Calculated properties

Q: What does LAK give for hexagonal PbPt?
A: The volume per atom is 24.3 A^3/atom.
As measured, it has a volume of 21.49 Å³/atom (diffraction).

Task: estimate the DFT (PBE) result for Co₃Ni₂Ru (space group P3m1, no. 156).
Answer: volume per atom 11.5 A^3/atom